DFT results

Compound  Space group  System  Functional  Result  observed
ZnNiV4  P4/mmm, tetragonal  -  LDA (VWN)  density of states N(E) averaged over approximately EF ± 0.2 eV 0.997 states/eV per atom  -
niobium  Im-3m, cubic  -  SG4  density of states N(E) averaged over approximately EF ± 0.2 eV 1.497 states/eV per atom; average electron speed at the Fermi level 5.698 10⁵ m/s; direction-averaged Drude plasma frequency 9.371 eV; ρ0λ averaged over transport directions 3.859 10⁻¹⁶ Ω m²  plasma energy = 7.91 eV (from infrared Drude fit, optical), product of resistivity and mean free path = 3.72 10⁻¹⁶ Ω m² (the material constant of Mayadas et al.)
CuV  Pmma, orthorhombic  -  r2SCAN  density of states N(E) averaged over approximately EF ± 0.2 eV 0.736 states/eV per atom; average electron speed at the Fermi level 3.542 10⁵ m/s; direction-averaged Drude plasma frequency 4.898 eV; ρ0λ averaged over transport directions 9.126 10⁻¹⁶ Ω m²  -
PbSi4C  Imm2, orthorhombic  uniaxial strain ∥ [010]: -2.4%  r2SCAN  density of states N(E) averaged over approximately EF ± 0.2 eV 0.243 states/eV per atom; E_strained − E_unstrained 4.917 meV/atom; uniaxial stress (tension positive) -3.557 GPa  -
Ba2Ag  I4/mmm  -  HSE06  density of states N(E) averaged over approximately EF ± 0.2 eV 0.916 states/eV per atom; average electron speed at the Fermi level 4.290 10⁵ m/s; G_VRH 9.62 GPa; modulus of elasticity (Hill average) 23.64 GPa; elastic constant C11 32.30 GPa; elastic constant C12 5.66 GPa  -
Cu3Ta  P4/mmm, tetragonal  -  r2SCAN  density of states N(E) averaged over approximately EF ± 0.2 eV 0.595 states/eV per atom; average electron speed at the Fermi level 5.136 10⁵ m/s; direction-averaged Drude plasma frequency 6.232 eV; intraband plasma energy for polarisation parallel to the basal plane 6.828 eV; free-carrier plasma energy in the c direction 4.823 eV; ρ0λ averaged over transport directions 7.728 10⁻¹⁶ Ω m²  -
PdLaAs  P6_3/mmc, hexagonal  -  r2SCAN  density of states N(E) averaged over approximately EF ± 0.2 eV 0.293 states/eV per atom  -
RhVTa2  P4/mmm, tetragonal  -  rSCAN  density of states N(E) averaged over approximately EF ± 0.2 eV 0.818 states/eV per atom; average electron speed at the Fermi level 3.459 10⁵ m/s  -